We ran DFT-PBEsol on Ca3BSbO3 in P63/mmc, #194 (remark: without LO-TO splitting) and found that its highest zone-center phonon frequency is 1263 cm-1.
We ran DFT-PBEsol on BaZnO2 in P3121, #152 (-3.6% strain applied along the [0001] axis) (remark: without LO-TO splitting) and found that its highest zone-center phonon frequency is 618 cm-1.
We ran DFT-r2SCAN on Cu3NbSe3Te in R3m (remark: without LO-TO splitting) and found that its highest zone-center phonon frequency is 313 cm-1.
When TaPd2 in Immm (+3.6% biaxial strain in the (001) plane) is calculated with optPBE-vdW (remark: without LO-TO splitting), the highest zone-center phonon frequency is 198 cm-1.
When zinc-blende AlP (+1.2% strain applied along the [111] axis) is calculated with DFT-PBEsol (remark: without LO-TO splitting), the highest zone-center phonon frequency is 432 cm-1. In experiments on unstrained AlP (F-43m), the zone-centre TO phonon is 54.6 meV (300 K).
We ran DFT-PBEsol on WMo2Cr in F-43m, #216 ((001) in-plane biaxial strain of -1.5%) (remark: without LO-TO splitting) and found that its highest zone-center phonon frequency is 274 cm-1.
We ran DFT-HSE06 on ordered YHg0.75Zn0.25 in P4/mmm, #123 (at p = 8 GPa) (remark: without LO-TO splitting) and found that its highest zone-center phonon frequency is 182 cm-1.
When Sr4IrAu in P4/mmm, #123 is calculated with PET-OMat-S (machine-learned potential) (remark: without LO-TO splitting), the highest zone-center phonon frequency is 142 cm-1.
When Li6PO5I in F-43m, #216 is calculated with DFT-PBEsol (remark: without LO-TO splitting), the highest zone-center phonon frequency is 991 cm-1.
When Na2BaSrBi2 in P-4m2, #115 is calculated with HISS (remark: without LO-TO splitting), the highest zone-center phonon frequency is 158 cm-1.
We ran vdW-DF-cx on rutile VO2 (remark: without LO-TO splitting) and found that its highest zone-center phonon frequency is 699 cm-1. In experiments on VO2 (low-temperature phase, P21/c), the highest zone-centre phonon is 710 cm⁻¹ (infrared-active, E perpendicular to a_m, infrared spectroscopy).
When Sr2LaNbO6 in C2/m, #12 is calculated with DFT-PBEsol (remark: without LO-TO splitting), the highest zone-center phonon frequency is 748 cm-1.
When Cu8Al in I4/mmm, #139 is calculated with GFN1-xTB (tight binding) (remark: without LO-TO splitting), the highest zone-center phonon frequency is 163 cm-1.
When SrCaLa4In2N2 in I4/mmm, #139 (+3.6% strain along the [110] axis, no transverse cell relaxation) is calculated with DFT-r2SCAN (remark: without LO-TO splitting), the highest zone-center phonon frequency is 378 cm-1.
We ran MACE-MPA-0 (machine-learned potential) on InPd in P63/mmc (remark: without LO-TO splitting) and found that its highest zone-center phonon frequency is 158 cm-1.
We ran DFT-r2SCAN on BeCdSeTe in Pmm2, #25 (remark: without LO-TO splitting) and found that its highest zone-center phonon frequency is 458 cm-1.
When Mg2SiO4 in I-42d, #122 (at p = 6 GPa) is calculated with r2SCAN+D3(BJ)-ATM (remark: without LO-TO splitting), the highest zone-center phonon frequency is 987 cm-1. Experimentally, Mg2SiO4 (spinel, Fd-3m) at ambient pressure has a highest zone-centre phonon of 837 cm⁻¹ (powder, micro-Raman).
We ran DFT-PBEsol on Tl3BiSe3 in R3m, #160 (remark: without LO-TO splitting) and found that its highest zone-center phonon frequency is 164 cm-1.
When CaAuAlSi2 in I-4m2 is calculated with DFT-HSE06 (remark: without LO-TO splitting), the highest zone-center phonon frequency is 464 cm-1.
When CaHOF in R3m is calculated with DFT-HSE06 (remark: without LO-TO splitting), the highest zone-center phonon frequency is 3731 cm-1.
When Lu3Zr in Pm-3m, #221 (lattice fixed to that of Sc3Zr) is calculated with DFT-HSE06 (remark: without LO-TO splitting), the highest zone-center phonon frequency is 148 cm-1.
We ran PET-MAD-S 1.6 (machine-learned potential) on Zr2CAs in R3m, #160 (remark: without LO-TO splitting) and found that its highest zone-center phonon frequency is 498 cm-1.
When ScGe2 in Cmcm (+2% biaxial strain in the (001) plane) is calculated with PET-OMat-S (machine-learned potential) (remark: without LO-TO splitting), the highest zone-center phonon frequency is 253 cm-1.
When Al3BN2P2 in P3m1, #156 is calculated with DFT-HSE06 (remark: without LO-TO splitting), the highest zone-center phonon frequency is 905 cm-1.
When 3R-WS2 in R3m (+3.6% shear strain between [11-20] and [1-100]) is calculated with DFT (LDA) (remark: without LO-TO splitting), the highest zone-center phonon frequency is 437 cm-1. When WS2 (P63/mmc) is measured, the highest zone-centre phonon is 438 cm⁻¹ (at 300 K, by infrared reflectance, on a pressed pellet).
When Cs2K2Mg4Bi3Sb in I4mm is calculated with DFT-HSE06 (remark: without LO-TO splitting), the highest zone-center phonon frequency is 258 cm-1.
We ran MACE-MPA-0 (machine-learned potential) on CsRb2Na3P2 in R-3m, #166 (remark: without LO-TO splitting) and found that its highest zone-center phonon frequency is 312 cm-1.
When AlBN2 in R3m, #160 ((0001) in-plane biaxial strain of +3%) is calculated with DFT-PBEsol (remark: without LO-TO splitting), the highest zone-center phonon frequency is 1018 cm-1.
We ran DFT-PBEsol on MgLaAg2Ga2 in P-3m1, #164 (remark: without LO-TO splitting) and found that its highest zone-center phonon frequency is 226 cm-1.
When rhombohedral Sb in R-3m, #166 ((11-20) in-plane biaxial strain of -1%) is calculated with DFT-HSE06 (remark: without LO-TO splitting), the highest zone-center phonon frequency is 166 cm-1. Experiment gives Sb (R-3m) a highest zone-centre phonon of 150 cm⁻¹ (at room temperature, by Raman spectroscopy, on crystalline antimony of 99.999% purity).
When LaAuMgSb2 in P3m1, #156 is calculated with DFT-HSE06 (remark: without LO-TO splitting), the highest zone-center phonon frequency is 254 cm-1.
When MgHgZnSe3 in Cm, #8 is calculated with PET-OMAD-S (machine-learned potential) (remark: without LO-TO splitting), the highest zone-center phonon frequency is 281 cm-1.